Calculated properties

Within PBE, KLuSn₂O₆ [Amm2] is found to have a calculated minimum direct energy gap of 1.848 eV.

Within HSE06@PBE, Y₂InGaS₆ [P6̄m2] (at 16 GPa) is found to have a calculated minimum direct energy gap of 1.872 eV.

Within r2SCAN, In₂Al₃SbAs₄ [Cm] is found to have a calculated minimum direct energy gap of 0.741 eV.

Within HSE06@PBE, RbAg₃O₂ [P3̄m1] is found to have a calculated minimum direct energy gap of 2.546 eV.

BaSrZr₂O₆ [P4/mmm] (+3.6% shear strain between [100] and [001]) was studied in r2SCAN+rVV10, where its calculated minimum direct energy gap equals 3.696 eV.

RuSe₂ (ruthenium diselenide) [Pnnm] (-2.4% uniaxial strain along [010]) was studied in PBEsol, where its calculated minimum direct energy gap equals 1.173 eV.

A sheet of MoS2 was studied in AM05, where its calculated minimum direct energy gap equals 1.820 eV.

Within r2SCAN, SiO2 [P6222] (+0.75% shear strain between [1-100] and [11-20]) is found to have a calculated minimum direct energy gap of 6.442 eV. When unstrained SiO2 (P42/mnm) is measured, the optical gap is 8.75 eV (single crystal, 290 K, optical absorption threshold).

Within PBE, Cs₅RbBr₆ [P2/m] is found to have a calculated minimum direct energy gap of 4.223 eV.

Cu2GaAlO4 [Pnnm] (-3% biaxial strain in the (001) plane) was studied in PBE, where its calculated minimum direct energy gap equals 1.786 eV.

Within GW (G0W0 from PBE), YScAl₂N₄ [P2/m] (-1.5% biaxial strain in the (001) plane, other dimensions held) is found to have a calculated minimum direct energy gap of 1.408 eV.

GaAlNP [P3m1] (at 1.5 GPa) was studied in PBEsol0 (remark: doubtful: the run may have ended in a false, metastable or unconverged electronic or spin state), where its calculated minimum direct energy gap equals 0.796 eV.

Li₄Mg₂SiGeO₈ [Pm] (on the lattice of Li4Cd2SiGeO8) was studied in PBEsol, where its calculated minimum direct energy gap equals 3.887 eV.

TiSi4C5 [R3m] was studied in r2SCAN, where its calculated minimum direct energy gap equals 1.845 eV.

h-boron nitride [P6₃/mmc] (-1% biaxial strain in the (0001) plane) was studied in GW (G0W0 from PBE), where its calculated minimum direct energy gap equals 5.255 eV. In experiments on BN (hexagonal (h-BN), P63/mmc), the smallest direct gap is 6.45 eV (film, doped, 300 K, photocurrent excitation spectroscopy).

Within HSE06@PBE, CdZn₅O₆ [P3m1] (+1% biaxial strain in the (0001) plane, other dimensions held) is found to have a calculated minimum direct energy gap of 1.715 eV.

Within PBE0@PBE, LaTa₃O₉ [C2/m] (-1% uniaxial strain along [010]) is found to have a calculated minimum direct energy gap of 5.041 eV.

Within rev-vdW-DF2, Pt₅S₇Se₃ [P3m1] (-1.6% uniaxial strain along [1-100]) (remark: doubtful: the gap is so narrow that the bands may be crossed or inverted) is found to have a calculated minimum direct energy gap of 0.793 eV.

CdHgPBr [Pmm2] was studied in PBE+D3, where its calculated minimum direct energy gap equals 1.151 eV.

Within HSE06, ZrTi₃O₈ [P2/m] (-2% biaxial strain in the (010) plane) is found to have a calculated minimum direct energy gap of 3.668 eV.

alpha-aluminum fluoride was studied in PBE0@PBE, where its calculated minimum direct energy gap equals 10.70 eV. In experiments on AlF3 (R-3c), the band gap is 11.0 eV (approximate value).

Li₂Pt₄BiAsO₈ [P4mm] was studied in HSE06@PBE, where its calculated minimum direct energy gap equals 2.043 eV.

Within GW (G0W0 from PBE), anatase titanium dioxide [I4₁/amd] is found to have a calculated minimum direct energy gap of 3.928 eV. Experiment gives it a smallest direct gap of 3.98 eV (anatase, experiment quoted from earlier work).

B1 rubidium fluoride was studied in HSE06+D4, where its calculated minimum direct energy gap equals 7.492 eV. In the lab, RbF (Fm-3m) shows a band gap of 10.3 eV.

BaB₂SnO₆ [R3̄] was studied in HSE06@PBE, where its calculated minimum direct energy gap equals 5.969 eV.

A 2D slab of AlBr₃ (aluminum bromide) was studied in HSEsol, where its calculated minimum direct energy gap equals 5.319 eV.

Sc₃AlN₄ [P4̄3m] was studied in HSE06, where its calculated minimum direct energy gap equals 3.764 eV.

Within LDA, HfPtS₂Se₂ [P2/m] is found to have a calculated minimum direct energy gap of 0.570 eV.

Within HSEsol, TiSiC₂ [R3m] is found to have a calculated minimum direct energy gap of 2.183 eV.

Within PBE, GaAlN₂ [P3m1] is found to have a calculated minimum direct energy gap of 2.544 eV.

BaSrTi₂O₆ (BST50) [R3m] (+1% biaxial strain in the (0001) plane) was studied in GW (G0W0 from PBE), where its calculated minimum direct energy gap equals 3.647 eV. Measurements on BaSrTi2O6 (alloy, Pm-3m) find a smallest direct gap of 3.96 eV (film, optical transmittance).

In₄Se₃S [P3m1] was studied in LDA, where its calculated minimum direct energy gap equals 0.236 eV.